Calculated properties

We ran rigid-ion Morse (force field) on cubic barium titanium oxide (-3.6% [111] uniaxial strain) and found that its cell volume per atom is 12.5 Å3/atom. In experiments on unstrained BaTiO3 (Pm-3m), the volume is 12.86 Å³/atom (diffraction).
When SnZnO2 [No. 99] (1.5 GPa) is calculated with SevenNet-l3i5+D3(BJ) (machine-learned potential), the cell volume per atom is 15.5 Å3/atom.
When YTiFe2Co2 [No. 44] is calculated with MACE-MPA-0 (machine-learned potential), the cell volume per atom is 14.4 Å3/atom.
When C [Fd-3m] (-1.5% biaxial strain in the (001) plane) is calculated with PET-OMat-S (machine-learned potential), the cell volume per atom is 5.6 Å3/atom. Experimentally, unstrained C (Fd-3m) has a volume of 5.67 Å³/atom (313 K, diffraction).
When indium orthoniobate [No. 115] is calculated with DFT (PBEsol), the cell volume per atom is 11.2 Å3/atom. Experiment gives InNbO4 (P2/c) a volume of 11.96 Å³/atom (diffraction).
We ran MACE-MPA-0 (machine-learned potential) on In3PSb2 [No. 69] (remark: doubtful: the cell's symmetry or starting geometry may have kept it from a lower structure) and found that its cell volume per atom is 26.2 Å3/atom.
We ran DFT (PBEsol) on ordered Sn0.25Ge0.75 [No. 164] (-1.6% isotropic strain within the (0001) plane) and found that its cell volume per atom is 25.1 Å3/atom.
When BaSr2Ti3O9 [No. 123] is calculated with DFT (PBE), the cell volume per atom is 12.5 Å3/atom.